rSCAN predicts that Ti5In3 in Cmmm (remark: doubtful: it includes the strain energy of another functional's geometry) has a formation energy of -0.2 eV/atom.
PBEsol predicts that BaCaSnBi in Pmmm (remark: doubtful: the cell and its end members may not have kept one structure) has an energy of mixing from Ca2SnBi and Ba2SnBi in the P4/mmm structure of 47.48 meV/atom.
PBEsol predicts that TaPt3 in Pm-3m has a volume of 15 Å³/atom. When TaPt3 (Pmmn) is measured, the volume is 15.39 Å³/atom (diffraction).
PBEsol predicts that YCuAu4 in R3m has a formation energy of -0.5 eV/atom.